According to DFT-HSE06, rhombohedral CdZn₄S₃Te₂ in R3m (biaxially strained by -1.5% in the (112̄0) plane) has a volume of 24.1 Å³ per atom.
At the DFT-PBEsol level, trigonal copper germanium selenide in P31m shows a volume of 21.4 Å³ per atom. Experiment gives Cu2GeSe3 (Cc) a volume of 21.48 Å³/atom (293 K, diffraction).
At the DFT-r2SCAN level, trigonal GaAl₃As₃Sb in P3m1 shows a volume of 24.4 Å³ per atom.
According to OFR2, orthorhombic Cs₂PtS₂ in Immm has a volume of 28.2 Å³ per atom.
According to BEEF-vdW, tetragonal Mo₃W₂Al in P4/mmm has a volume of 15.9 Å³ per atom.
According to DFT-r2SCAN, hexagonal Hf₂GaN in P6₃/mmc has a volume of 15.4 Å³ per atom.
At the DFT-PBEsol level, rhombohedral AlGaAsSb in R3m shows a volume of 26.0 Å³ per atom.
According to vdW-DF-cx, hexagonal Ca₂PdAuP₂ in P6̄m2 has a volume of 20.0 Å³ per atom.
At the GFN1-xTB (tight binding) level, 1T-NbSe2 in P-3m1 shows a volume of 17.3 Å³ per atom. In experiments on NbSe2 (P-6m2), the volume is 21.56 Å³/atom (diffraction).
According to SevenNet-0 (machine-learned potential), hexagonal AgYO₂ in P6₃/mmc has a volume of 14.8 Å³ per atom.
According to PET-OMat-S (machine-learned potential), Ru2Pt in I4/mmm has a volume of 14.4 Å³ per atom.
According to DFT-r2SCAN, tetragonal In₂Al₅As₇ in I4̄m2 has a volume of 24.3 Å³ per atom.
At the SevenNet-l3i5 (machine-learned potential) level, monoclinic La₂AgIn₃ in Cm shows a volume of 28.0 Å³ per atom.
At the DFT (LDA) level, tetragonal Ca₂SeF₂ in I4/mmm shows a volume of 16.4 Å³ per atom.
According to DFT-PBEsol, monoclinic Nb₅Rh in P2/m has a volume of 16.8 Å³ per atom.
According to SCAN+rVV10, tetragonal Li₂YLuS₄ in I4̄m2 has a volume of 19.6 Å³ per atom.